First-principles data

According to PET-OMat-S (machine-learned potential), Ba2MgTe3 (space group P-6) has a lowest zone-center optical phonon frequency (negative if imaginary) of -30.66 cm^-1. At the MACE-MPA-0 (machine-learned potential) level, LiC (space group Fm-3m) shows a V/N of 9.3 A^3/atom. In experiments on LiC (Immm), the volume is 11.99 Å³/atom (diffraction). At the GGA-PBEsol level, Ba2LaNbO6 (space group C2/m) (-2.4% biaxial strain in the (001) plane) shows a longest Ba bond length in the first coordination shell of 2.730 Å and a strain perpendicular to the (001) plane of 2.562 %. At the PBEsol+U level, LiMn2InTe4 (space group I-42m) shows a calculated smallest valence-to-conduction band gap at the same k-point of 1.727 eV. At the r2SCAN meta-GGA level, Li2Ca (space group Fd-3m) shows an electronic density of states near the Fermi level (within about 0.2 eV) of 0.750 states/eV per atom. At the GGA-PBEsol level, HfWC (space group P3m1) shows a Debye temperature (elastic) of 383.1 K. At the PET-MAD-S 1.6 (machine-learned potential) level, B2AlP2As (space group P3m1) shows a lowest zone-center optical phonon frequency (negative if imaginary) of 110.0 cm^-1. According to r2SCAN meta-GGA, spinel CdCo2O4 has a calculated band gap on the k-point mesh, which may exceed the true gap (0 if below 0.1 eV) of 1.44 eV.